* HfTa2C3 in P-3m1, -1.2% biaxial strain in the (0001) plane: PBE V/N 11.5 Å³/atom
* Ti2N2Se in Cmc21: r²SCAN calculated energy band gap 1.08 eV
* MoCsF3 in Pm-3m: PBEsol speed of sound (longitudinal, polycrystalline) 4.506 km/s, polycrystalline transverse sound velocity 2.031 km/s, Θ_D (elastic) 272.4 K
* Ti2AgScO6 in I-42m: MACE-MPA-0 (machine-learned potential) lowest optical-branch frequency at the BZ center (negative for an imaginary mode) -234.0 cm^-1
* 2H-copper gallium oxide: PBE average electronic part of the relative permittivity 5.917, direction-averaged n(0) 2.432
* barium disilicide in P-3m1, on the lattice of CaSi2: MACE-MPA-0 (machine-learned potential) (remark: without LO-TO splitting) highest phonon wavenumber at q = 0 (without LO–TO splitting) 487 cm^-1 [experiment: BaSi2 (orthorhombic, Pnma): highest zone-centre phonon = 486 cm⁻¹ (film, Raman microscopy)]
* Re2Pt2SeTe7 in P3m1: LDA (remark: doubtful: it includes the strain energy of another functional's geometry) formation energy from the elements 0.12 eV atom⁻¹
* Ni3PtGe2Si2 in P4mm, -3% biaxial strain in the (001) plane: PBE DOS within ~0.2 eV of E_F 0.320 states/eV per atom, elastic strain energy 19.35 meV per atom, average in-plane normal stress (+ tensile, − compressive) -7.989 GPa
* stishovite (SiO2) in P42/mnm, +4.5% shear strain between [001] and [110]: PBE (remark: doubtful: the differences between the cells may be largely numerical noise or rounding) effective mass of electrons 0.42 m_0 [experiment: SiO2 (amorphous): electron mass = 0.5 m_e (film, tunnelling effective mass, thermally grown thin oxide, Fowler-Nordheim tunnelling)]
* Cd2CaSb2 in P-3m1: PBE V/N 29.5 Å³/atom [experiment: volume = 28.44 Å³/atom (diffraction)]
* SnSi3 in P3m1, on the lattice of GeSi3: PET-OMat-S (machine-learned potential) (remark: without LO-TO splitting) highest phonon wavenumber at q = 0 (without LO–TO splitting) 510 cm^-1
* GaIn2P3 in I-4m2, -3% biaxial strain in the (110) plane: TASK effective mass of electrons 0.21 m_0
* Ga2AsI in P3m1, on the lattice of Ga2PI: rev-vdW-DF2 calculated energy band gap 0.00 eV
* SnSb2Se2Te2, nanosheet: rVV10 (remark: doubtful) IP 4.72 eV
* VTa3C4 in P21/m, -1% biaxial strain in the (001) plane: PBEsol a-axis lattice constant 5.305 Å, b 3.067 Å, c 10.31 Å, calculated density 12.88 g cm⁻³, mean distance to the closest neighbouring atom 2.154 Å, minimum first-shell distance around C 2.095 Å
* quartz-type germanium dioxide: PBEsol a-axis lattice constant 4.987 Å, c 5.692 Å, calculated density 4.252 g cm⁻³, mean distance to the closest neighbouring atom 1.754 Å, shortest Ge–X distance (X any atom) 1.754 Å [experiment: a = 4.989, c = 5.653 Å (single crystal, 295 K, single-crystal X-ray diffraction), density = 4.23 g/cm³ (trigonal, C8 type)]
* SnCuCo in P63/mmc: MACE-MPA-0 (machine-learned potential) elastic modulus C44 27.81 GPa
* MgGe2O5 in P-1: r²SCAN (remark: doubtful) harmonic mean of the directional hole effective masses 2.918 m_0
* NdS in Fm-3m, -1% biaxial strain in the (001) plane: PBE DOS within ~0.2 eV of E_F 1.796 states/eV per atom, average Fermi velocity 1.320 10⁵ m/s, spin polarisation in the vicinity of the Fermi level 84.32 %, highest spin moment of any atom 3.182 Bohr magnetons, elastic strain energy 3.085 meV per atom, average in-plane normal stress (+ tensile, − compressive) -1.918 GPa
* NbFePb2O6 in P4/mmm: PBE+U DOS within ~0.2 eV of E_F 0.029 states/eV per atom, spin polarisation in the vicinity of the Fermi level 53.49 %, highest spin moment of any atom 4.162 Bohr magnetons [experiment: PbFe0.5Nb0.5O3 (alloy, rhombohedral perovskite, R3): ordered moment = 2.55 μB (polycrystal, for Fe, 4.2 K, neutron diffraction)]
* fluorite-type purple plague: PBEsol V/N 18.3 Å³/atom [experiment: volume = 18.00 Å³/atom (diffraction)]
* NiMnAs in Pmm2: MACE-MPA-0 (machine-learned potential) V/N 13.6 Å³/atom
* Bi4Ga4CdPt in C222, at 4.5 GPa: BLYP V/N 26.8 Å³/atom
* InPbSe in R-3m: rev-vdW-DF2 DOS within ~0.2 eV of E_F 0.444 states/eV per atom
* B1 magnesium sulfide: HSE06 calculated energy band gap 3.77 eV
* YPtSb in F-43m: PBE0 calculated min. direct gap 1.698 eV [experiment: band gap = 0.16 eV (high-temperature resistivity)]
* trilayer nickelate La438, +2% biaxial strain in the (001) plane: PBE a-axis lattice constant 4.045 Å, c 26.04 Å, calculated density 6.702 g cm⁻³, mean distance to the closest neighbouring atom 2.188 Å, minimum first-shell distance around La 2.381 Å, longest center-to-vertex distance in the La coordination polyhedron 2.658 Å [experiment: unstrained La4Ni3O8 (I4/mmm): a = 3.971, c = 26.106 Å (diffraction)]
* In3Sc5N8 in Pmm2, +2.4% uniaxial strain along [010]: B3LYP calculated energy band gap 2.47 eV
* delta-gallium selenide in P63mc, +0.5% uniaxial strain along [11-20]: r²SCAN+D3(BJ) harmonic mean of the directional hole effective masses 0.305 m_0, elastic strain energy 0.163 meV per atom, uniaxial stress (tension positive) 0.449 GPa [experiment: GaSe (P63mc): hole mass = 1.17 m_e (film, 3 layers, in the basal plane, room-temperature ARPES)]
* Mo2Se3Te in P3m1, +1% uniaxial strain along [11-20]: GW (G₀W₀@PBE) (remark: doubtful) calculated energy band gap 0.94 eV [experiment: Mo2Se3Te (alloy, P63/mmc): optical gap = 1.42 eV (1 layer, photoluminescence peak)]
* Au3AsSe4 in I-42m: LDA DOS within ~0.2 eV of E_F 0.516 states/eV per atom
* Sc2SeTe2 in R-3m: rev-vdW-DF2 formation energy from the elements -1.36 eV atom⁻¹